DFT results

Compound; Space group; System; Method; Cell volume per atom [Å³/atom]; lab value
orthorhombic La6In2SnGe; No. 22; -; r2SCAN+SOC; 31.2; -
orthorhombic BiInO3; No. 54; -; HSE06 hybrid DFT; 15.9; BiInO3 (Pna21): volume 13.99 Å³/atom (diffraction)
monoclinic Ni3Ag6InSb; No. 8; -; r2SCAN meta-GGA; 16.2; -
EuCu4P3; P4/mmm; -; r2SCAN meta-GGA; 14.9; volume 15.31 Å³/atom (293 K, diffraction)
rhombohedral In4Al3P5As2; No. 160; at 4 GPa; GGA-PBEsol; 22.7; -
cubic IrAl7; No. 225; -; GGA-PBEsol; 15.0; -
rhombohedral NbTa2VC3; No. 160; -; GGA-PBEsol; 11.5; -
TaW2Ag; Fm-3m; -; r2SCAN meta-GGA; 16.7; -
HfNb3O8; R-3m; -; r2SCAN meta-GGA; 10.4; -
rhombohedral ZnP2; No. 160; ε_biax = +0.5% in the (11-20) plane; r2SCAN meta-GGA; 16.0; unstrained ZnP2 (P41212): volume 19.99 Å³/atom (diffraction)
trigonal BaBe2ZnB2O6F2; No. 147; at 8 GPa; r2SCAN meta-GGA; 9.4; -
cubic SnSe; No. 216; -; r2SCAN meta-GGA; 37.9; SnSe (Fm-3m): volume 27.27 Å³/atom (diffraction)